hexagonal close-packed strontium, (10$\bar{1}$0) surface plane, 7.2 Å thick film by r²SCAN+D4 (remark: doubtful) => density of states within about 0.2 eV of the Fermi energy 1.330 states/eV per atom
AlGa$_5$Se$_3$S$_3$, freestanding sheet by DFT-r2SCAN => calculated E$_g$ 2.6 eV
boron nitride (BN) (F$\bar{4}$3m), (110) surface plane, 5.1 Å thick film by HSE06@PBE => E$_{vac}$ − E$_{VBM}$ 7.4 eV
GeSiO$_4$ (C2), neutral vacant Si site, 36 atoms per supercell by DFT-r2SCAN => mean radial shift ⟨Δr⟩ of the defect's first neighbours (negative if inward) -0.143 Å, maximum atomic displacement in the host lattice 0.859 Å
rhombohedral barium titanium oxide, La incorporated on the Ba sublattice, biaxial ε$_∥$ = -1% on (0001), doping level 1/7 by SevenNet-l3i5 (machine-learned potential) => ΔE$_{sub}$ -1.4 eV
galena (lead sulphide) (Fm$\bar{3}$m), (001) surface plane, 15.0 Å thick film by DFT-PBE => surface energy σ 0.2 J m-2
Al$_4$P$_3$Sb (P1), Si incorporated on the P sublattice (site 2 of 3), 1/12 substitution by SevenNet-0 (machine-learned potential) => ΔE$_{sub}$ 1.6 eV
rock-salt zirconium(III) nitride (Fm$\bar{3}$m), (001) surface plane, 13.7 Å thick film by revPBE => E$_{vac}$ − E$_F$ 2.1 eV; vs expt.: ZrN (Fm-3m): work function = 3.9 eV
Mo$_3$VS$_8$ (Pmm2) by GFN1-xTB (tight binding) (remark: doubtful: it relaxed to a cell whose proportions differ from the given one's by over 8%) => bulk modulus K 48 GPa
CuBiSCl$_2$ (Cmcm), Zr incorporated on the Bi sublattice, doped with 25% zirconium by r²SCAN+D3(BJ) => calculated largest E$_g$ near the Fermi energy 0.370 eV, calculated highest occupied to lowest unoccupied eigenvalue gap 0.201 eV; vs expt.: CuBiSCl2 (Cmcm): optical gap = 1.25 eV (at an unstated temperature, by diffuse reflectance, on a polycrystalline sample)
CoCuAl (F$\bar{4}$3m), (110) surface plane, 3.9 Å thick film by DFT-PBEsol => E$_{vac}$ − E$_F$ 4.4 eV
YScAlN3 (P3m1), (11-20) surface, 9.5 Å film by DFT-r2SCAN => E$_{vac}$ − E$_{VBM}$ 3.2 eV
bismuth triselenide (Bi$_2$Se$_3$), freestanding sheet by r²SCAN+rVV10 => electron affinity χ 5.0 eV
rock-salt lithium chloride (Fm$\bar{3}$m), (001) surface plane, 15.4 Å thick film by HSE06@PBE => electron affinity χ 0.9 eV
Mg2CdZnO4 (R-3m), (11-20) surface, 7.7 Å film by DFT-PBE => E$_{vac}$ − E$_{VBM}$ 4.6 eV
NiB (Cmcm), (001) surface, 7.4 Å film by DFT-PBEsol => E$_{vac}$ − E$_F$ 5.3 eV